DFT (r2SCAN) predicts that MgZnCd2O4 (Pm, No. 6) has an average volume per atom of 14.0 A^3/atom.
DFT (LDA) gives TiNiSi2 (Pmn21) an average volume per atom of 12.3 A^3/atom.
GFN1-xTB (tight binding) predicts that Al5InAs6 (Cm, No. 8) has an average volume per atom of 22.3 A^3/atom.
PBE+D3(BJ) predicts that Sc4Se3Te3 (P2/m, No. 10) has an average volume per atom of 25.9 A^3/atom.
MACE-MPA-0 (machine-learned potential) gives rhombohedral KNbO3 (R3m, No. 160) an average volume per atom of 13.7 A^3/atom. Experiment gives KNbO3 (P4mm) a volume of 12.98 Å³/atom (diffraction).
PBE+D3(BJ) predicts that MoSeTe (P-3m1, No. 164) has an average volume per atom of 21.9 A^3/atom.
DFT-PBEsol predicts that Hf3ZrTi2N6 (Pm, No. 6) has an average volume per atom of 10.8 A^3/atom.
PET-OMat-S+D3(BJ) (machine-learned potential) predicts that HfSSe (P2/m) has an average volume per atom of 23.0 A^3/atom.
DFT-PBE gives Ga4P3N (P-43m) an average volume per atom of 18.3 A^3/atom.
SevenNet-0 (machine-learned potential) predicts that InGaO3 (R32, No. 155) has an average volume per atom of 11.6 A^3/atom. Experiment gives InGaO3 (P63/mmc) a volume of 11.42 Å³/atom (diffraction).
DFT-PBEsol gives Na2K2HCl3 (I4/mmm, No. 139) an average volume per atom of 25.0 A^3/atom.
DFT-PBEsol predicts that InGa4As5 (R3m, No. 160) has an average volume per atom of 23.7 A^3/atom.